First-principles data

According to r2SCAN, Ba2La2CoTe2O12 (R-3) has a net magnetization of 0.16 μB per atom. As measured, Ba2La2CoTe2O12 (R-3) has a saturation moment per atom of 0.1105 μB (powder, in a saturating field, 1.3 K, pulsed-field magnetisation).
At the r2SCAN level, InAuZrTe3(010) (Cmcm) (film thickness 22.4 Å) shows a computed bandgap energy of 0.00 eV.
According to PET-MAD-S 1.6 (machine-learned potential), the (010) surface of SrZnSn2 (P21/m) (9.0 Å film) has a surface formation energy of 0.60 J/m².
At the rVV10 level, a Vac_Br[0] center (1-fold site) in VS2N3Br2 (P-1) (32-atom supercell, elemental reference states) shows a defect formation energy of 1.58 eV.
According to PET-OMat-S (machine-learned potential), TiNbSb (P4/nmm) has a wavenumber of the lowest-lying optical phonon at the Brillouin zone centre (negative if imaginary) of 96.10 cm⁻¹.
At the r2SCAN level, a N_C center in TiCrC2 (P6_3/mmc) (site fraction 1/16) shows a N(E) within ~0.4 eV of EF of 0.238 states/eV per atom.
At the HSE06 level, CaAuInGa (C2/m) shows a computed bandgap energy of 0.00 eV.
At the r2SCAN level, P substituting for Te in BeTe (F-43m) (1 in 27) shows a lattice parameter along the a axis of 5.630 angstrom, an average nearest-neighbor distance at the 4-coordinate dopant site of 2.160 angstrom and an atomic volume change ΔΩ/Ω0 of -1.474 %.
At the vdW-DF level, Rb4NiO4(010) (C2/m) (film thickness 6.3 Å) shows a largest atomic spin magnetic moment of 0.971 μ_B.
At the r2SCAN level, Al2B4AsP3Sb2 (Cm) shows a hole effective mass mh* harmonically averaged over directions of 0.271 m_e, a Voigt–Reuss–Hill shear modulus of 78.94 GPa, a Young's modulus E in the Hill approximation of 189.5 GPa, a ΔE_mix vs. P3m1 AlB2P2Sb and P3m1 AlB2As2Sb of -23.70 meV/atom, a Hill-averaged Poisson ratio of 0.200 and a Vickers hardness predicted by an empirical model of 11.92 GPa.
According to v2-sregTM, Sc5Pd4Al (P4/mmm) has a N(E) within ~0.2 eV of EF of 0.640 states/eV per atom.
At the r2SCAN level, an Al_In center (site 1 of 2) in Au4In3Sb (I4/mmm) (site fraction 1/12) shows a lattice parameter along the a axis of 5.630 angstrom, a c of 11.44 angstrom, an average nearest-neighbor distance at the 6-coordinate dopant site of 2.660 angstrom and an atomic volume change ΔΩ/Ω0 of -1.203 %.
According to PBEsol, a V_K[0] center in KTe3O6F (R-3) (44-atom simulation cell) (remark: doubtful) has a M_tot per cell of 0.418 μ_B and a largest atomic spin magnetic moment of 0.013 μ_B.
According to PET-OMat-S (machine-learned potential), a Fe_Ni center (site 3 of 4) in Hf2Ni9Al (P4/mmm) (site fraction 1/36) has a substitution energy of 0.88 eV.
At the LDA level, a Br_Te center in Sc5SbTe4 (I4/m) (site fraction 1/12) (remark: doubtful: it includes the strain energy of another functional's geometry) shows a substitution energy of 0.24 eV.
At the HSE06 level, Co3Al(110) (Fm-3m) (film thickness 5.9 Å) shows a computed bandgap energy of 0.00 eV.
At the BEEF-vdW level, a neutral N interstitial in MgRhIn2 (Cmcm) (24-atom cell) shows a N(E) within ~0.4 eV of EF of 0.378 states/eV per atom.
At the HSE06 level, RuRh2Pt (I-4m2) shows a N(E) within ~0.4 eV of EF of 0.897 states/eV per atom.
According to HSEsol, a Sn_Al center in 211 MAX phase Ti2AlC (12.5% Sn-doped) has a N(E) within ~0.4 eV of EF of 0.262 states/eV per atom.
At the HSE06 level, VW2Cr3(110) (P4/mmm) (film thickness 6.3 Å) (remark: doubtful: it includes the strain energy of another functional's geometry) shows a surface formation energy of 3.82 J/m².
At the PBEsol level, ZrIr5 (P2/m) shows a compression modulus of 318 GPa.
According to LDA, a He_i[0] center in Ga2Te2BrI (Cm) (36-atom supercell, elemental reference states) (remark: doubtful: it includes the strain energy of another functional's geometry) has a defect formation energy of 0.11 eV.
According to HSE06, Ga3Al2As3PSb (C2) has a volume of 23.5 A^3/atom.
At the HISS level, SnPt7Al4 (Cm) (middle pair) shows a N(E) within ~0.4 eV of EF of 0.234 states/eV per atom.